Simulation summary

Cr-Ir compound CrIr (P4/mmm, No. 123), lattice parameters set to VIr values by WC+SOC => mean density of states in a window of roughly ±0.2 eV centred on EF 1.098 states/eV per atom, average electron speed at the Fermi level 3.600 10⁵ m/s, largest atomic spin magnetic moment 0.001 μB
Au2CuSn (P4/mmm) by PBEsol (remark: without LO-TO splitting) => ω_max(Γ) 147 cm⁻¹
Cs2LiFeC6N6 (Fm-3m) by PBEsol+SOC => magnetization M 0.06 μB per atom
La4 Mo1 Sb1 Se2 (P2/m, No. 10) by HSE06 => mean density of states in a window of roughly ±0.2 eV centred on EF 0.169 states/eV per atom, spin polarization near the Fermi level -26.34 %, largest atomic spin magnetic moment 0.892 μB
lanthanum gadolinium bismuth oxide LaGdBiO2 (P4/mmm, No. 123) by MACE-MPA-0 (machine-learned potential) => single-crystal elastic constant C44 18.93 GPa, Poisson's ratio νH in the Hill approximation 0.305, speed of sound (longitudinal, polycrystalline) 3.433 km/s, vt (polycrystal) 1.817 km/s, elastic-constant Debye temperature TD 214.3 K
SrNiMnGe2 (I-4m2) by MACE-MPA-0 (machine-learned potential) => average volume per atom 18.7 Å^3/atom
La2 Mg1 O2 Pd1 Sb2 (P-4m2, No. 115) by MACE-MPA-0 (machine-learned potential) => single-crystal elastic constant C44 32.12 GPa, Poisson's ratio νH in the Hill approximation 0.329, speed of sound (longitudinal, polycrystalline) 4.189 km/s, vt (polycrystal) 2.115 km/s, elastic-constant Debye temperature TD 254.5 K
tin bismuth zirconium oxide SnBi2ZrO6 (R3, No. 146) by HSE06 => theoretical min. direct gap 2.997 eV
Pt3AuGa4 (P4/mmm) by PET-OMAD-S (machine-learned potential) (remark: doubtful: it relaxed to a cell whose proportions differ from the given one's by over 8%) => wavenumber of the lowest-lying optical phonon at the Brillouin zone centre (negative if imaginary) 26.11 cm⁻¹
Fe-Pd compound Fe2Pd (P-3m1, No. 164), lattice parameters set to Fe2Ni values by HSE06 => magnetization M 2.20 μB per atom
Cd1 Cu2 S2 Se2 Si1 (C2, No. 5), sheared by +0.75% between the [100] and [010] axes by HSE06 => average nearest-neighbor distance 2.277 Å, d_min(Se–first shell) 2.287 Å, distance from Se to its farthest first-shell neighbor 2.653 Å
Al3 Ga5 S3 Se5 (P3m1, No. 156) by LDA => average electron effective mass 0.56 m0
Sr-Mg-Pd-Hg compound SrMgPd2Hg (I-4m2, No. 119), lattice parameters set to SrMgPd2Zn values by TM => mean density of states in a window of roughly ±0.2 eV centred on EF 0.351 states/eV per atom
α-ThSi2-type LaSi2 (I41/amd, No. 141) by r2SCAN => mean density of states in a window of roughly ±0.4 eV centred on EF 0.433 states/eV per atom
Ge1 Sb3 Zn4 (Pm-3m, No. 221) by PBEsol => average volume per atom 20.7 Å^3/atom
La1 O1 Se1 (Cmce, No. 64), lattice parameters set to LaSO values by evGW0@PBEsol => theoretical band gap 1.61 eV
cerium antimonide CeSb5 (C2/m, No. 12) by PBEsol => ρ 7.896 g/cc, average nearest-neighbor distance 3.094 Å, length of lattice vector a 5.892 Å, cell parameter along the b axis 10.09 Å, cell length c 5.804 Å, lattice angle β of the conventional cell 114.1 degrees
Sc-V-Ir compound ScVIr6 (P4/mmm, No. 123) by PET-OMat-S (machine-learned potential) => wavenumber of the lowest-lying optical phonon at the Brillouin zone centre (negative if imaginary) 117.3 cm⁻¹
Mn-Ni-Al compound Mn4NiAl5 (P4/mmm, No. 123), biaxially strained by +1% in the (100) plane by r2SCAN => mean density of states in a window of roughly ±0.2 eV centred on EF 0.485 states/eV per atom, spin polarization near the Fermi level -23.75 %, largest atomic spin magnetic moment 2.900 μB, total energy per atom referenced to zero strain 2.268 meV/atom, direction-averaged in-plane stress σip (positive for tension) 2.619 GPa
Ti3ZrBi2P2 (P-3m1), P3m1 order with 4% unlike pairs by WC (remark: doubtful: it includes the strain energy of another functional's geometry) => energy measured from that of the P3m1 ordering with an unlike-pair fraction of 27% 2.937 meV/atom
CdLa2MnO6 (R3), R3 order with 57% unlike pairs by PBEsol+DMFT => largest long-lived d-shell local moment in the paramagnetic state 2.972 μB, largest equal-time local magnetic moment of any d shell 3.171 μB
copper vanadium gallium oxide Cu2VGaO4 (P-6m2, No. 187) by r2SCAN => magnetization M 0.25 μB per atom
ScAgSe2 (P3m1) by r2SCAN => single-crystal elastic constant C13 48.99 GPa, single-crystal elastic constant C33 106.2 GPa, single-crystal elastic constant C44 8.69 GPa, Poisson's ratio νH in the Hill approximation 0.378, speed of sound (longitudinal, polycrystalline) 3.979 km/s, vt (polycrystal) 1.760 km/s
Zr-Cu-Cd compound ZrCu4Cd (F-43m, No. 216) by MACE-MPA-0 (machine-learned potential) => average volume per atom 14.7 Å^3/atom
Mo-Rh compound Mo3Rh (Pm-3n, No. 223) by WC+SOC => mean density of states in a window of roughly ±0.2 eV centred on EF 1.351 states/eV per atom
Mg2SiO4 (P-3m1), -0.8% biaxial strain in the (0001) plane by PET-MAD-S 1.6 (machine-learned potential) => total energy per atom referenced to zero strain 1.062 meV/atom, direction-averaged in-plane stress σip (positive for tension) -2.059 GPa
Na2TeCl4Br2 (I4/mmm) by HSE06 => theoretical min. direct gap 3.225 eV
N (C2/m, No. 12), at 2 gigapascals by DD-RSH-CAM => theoretical min. direct gap 14.34 eV; vs lab value: N2 (Pa-3): optical gap 8.5 eV (film, 6 K, VUV absorption)
Ta-W-Al compound Ta2WAl (P4/mmm, No. 123) by LDA => elastic-constant Debye temperature TD 328.6 K
S1 Se6 Sn4 Te1 (P3m1, No. 156) by HSE06+D3(BJ) => mean density of states in a window of roughly ±0.4 eV centred on EF 0.089 states/eV per atom
C10 F4 N4 S4 (P21/c, No. 14), lattice parameters set to C10H4N4S4 values by r2SCAN+D3(BJ) (remark: doubtful) => harmonic average of the effective mass of holes over crystal directions 2.757 m0
Al8As7Sb (R3) by MACE-MPA-0+D3(BJ) (machine-learned potential) => Voigt–Reuss–Hill shear modulus 34.25 GPa, Young's modulus (Voigt–Reuss–Hill average) 88.13 GPa, single-crystal elastic constant C11 116.4 GPa, single-crystal elastic constant C12 45.04 GPa, single-crystal elastic constant C13 45.34 GPa, single-crystal elastic constant C33 115.4 GPa